Q: What does r2SCAN give for the (101) surface of Al2CTe [I-42d] (remark: may be polar)?
A: The surface formation energy is 1.2 J/m2.

Task: estimate the r2SCAN+rVV10 result for CsSc17Hf8Se28S14 [C2/m, No. 12].
Answer: K_0 25 GPa

Q: What does r2SCAN give for Tb6Mg22Zr [R3m] (remark: 4f moments left out)?
A: The max. atomic moment is 0.44 μ_B, the magnetic polarization J is 0.03 T and the Fermi-level spin polarization magnitude is 1 %.

Task: estimate the r2SCAN result for Cu2AuO3 [P2/m].
Answer: calculated energy gap 0.0 eV

Task: estimate the r2SCAN result for the (121) surface of mariinskite (BeCr2O4).
Answer: E_vac − E_VBM 5.3 eV

Task: estimate the r2SCAN result for Gd2GaHf3N3 [C2/m].
Answer: crystallographic density D_x 11.13 g/cc, decomposition energy (negative if stable) 29 meV atom⁻¹, cohesive energy per atom 6.36 eV/atom and total DOS at the Fermi energy 0.30 per eV per atom

Q: What does r2SCAN+U give for MnVO2 [R-3m, No. 166]?
A: The net magnetic moment μ is 0.0 Bohr magnetons per atom.

Q: What does r2SCAN+rVV10 give for H2SiCO [P-62m, No. 189] (remark: no self-trapped carrier was found)?
A: The hole self-trapping energy is 0.00 eV.

Q: What does r2SCAN give for Pd7IrS8 [P-4, No. 81]?
A: The crystallographic density D_x is 7.16 g/cc, the decomposition energy (negative if stable) is 55 meV atom⁻¹ and the cohesive energy per atom is 4.12 eV/atom.

Task: estimate the r2SCAN+rVV10 result for the (130) surface of orthorhombic InS.
Answer: surface formation energy 0.7 J/m2

Q: What does r2SCAN+D4 give for AcTe3 [Cmcm, No. 63]?
A: The E_f is -1.2 eV/atom.

Task: estimate the r2SCAN result for the (100) surface of KNb5O13 [Fmmm, No. 69].
Answer: surface formation energy 0.3 J/m2

Task: estimate the r2SCAN result for the (101) surface of KAlSb4 [Pnma, No. 62] (remark: perhaps lowered by a distortion).
Answer: surface formation energy 0.5 J/m2

Q: What does the study of adsorption in BEEF-vdW (on RPBE's structures) give for the (11-21) surface of C40 NbSi2 (slab: large)?
A: The standard deviation of the hydrogen adsorption energy over the BEEF-vdW ensemble is 0.09 eV.

Q: What does PBEsol give for the (110) surface of Ca2Pd6B [Fm-3m, No. 225]?
A: The surface formation energy is 1.6 J/m2.

Q: What does r2SCAN give for Ba2LaFe3O8 [P4/mmm, No. 123]?
A: The calculated smallest direct band-gap energy E_g,dir is 0.90 eV.

Task: estimate the r2SCAN result for the (0001) surface of Mo3NH3 [P-3m1].
Answer: surface formation energy 0.0 J/m2

Q: What does rev-vdW-DF2 give for PtBr2F2 [P21/c, No. 14]?
A: The E_f is -0.8 eV/atom.

Q: What does PBEsol give for Hf9C8O2 [R-3m, No. 166]?
A: The E_f is -1.3 eV/atom.

Task: estimate the the study of a defect (r2SCAN+rVV10, against HSE06's band edges, with one trapped carrier's self-interaction removed) result for a boron substitutional on carbon in PtCOI2 [C2/c, No. 15].
Answer: formation energy of the defect with the Fermi level at mid-gap, under growth conditions that favour it 2.59 eV

Task: estimate the r2SCAN result for TlIn3Ge4O14 [R-3m, No. 166].
Answer: E_f -1.7 eV/atom

Q: What does r2SCAN give for a neutral missing sulfur atom in skutterudite Co2Ge3S3?
A: The total magnetic moment change ΔM upon vacancy formation is 0.00 μ_B.

Task: estimate the PBEsol result for NaSr6O6F [R-3, No. 148].
Answer: K_0 79 GPa

Task: estimate the HSE06 result for PbPtSnO6 [P42nm, No. 102].
Answer: calculated energy gap 1.9 eV

Task: estimate the r2SCAN result for LiCe2Os3 [C2/m, No. 12] (remark: the magnetic order is undecided).
Answer: max. atomic moment 0.58 μ_B, magnetic polarization J 0.11 T and Fermi-level spin polarization magnitude 49 %

Measurements on CuBS2 (I-42d) find a band gap of 3.61 eV (powder, UV-Vis diffuse reflectance).
Q: What does HSE06 give for CuBS2 [I-42d]?
A: The calculated smallest direct band-gap energy E_g,dir is 2.76 eV.

Task: estimate the r2SCAN result for Rb6Ta5V5O28 [Cm, No. 8].
Answer: atomic volume 14 Å3/atom

Task: estimate the r2SCAN result for ordered HfGe1.5Si0.5 [Amm2, No. 38].
Answer: rigidity modulus 82 GPa and E 201 GPa

Experiment gives BaO (Fm-3m) a bulk modulus of 72 GPa (powder).
Q: What does r2SCAN+rVV10 give for rock-salt BaO [Fm-3m]?
A: The K_0 is 79 GPa.

Q: What does HSE06 give for GaTaO4 [C2/m, No. 12]?
A: The calculated smallest direct band-gap energy E_g,dir is 6.15 eV, the crystallographic density D_x is 7.01 g/cc and the decomposition energy (negative if stable) is -12 meV atom⁻¹.

Task: estimate the r2SCAN result for the (112) surface of Zr2Ru4PbSn [P4/mmm].
Answer: surface formation energy 1.9 J/m2

Task: estimate the r2SCAN+rVV10 result for the (301) surface of Zn2SbN3 [Imm2, No. 44].
Answer: surface formation energy 1.8 J/m2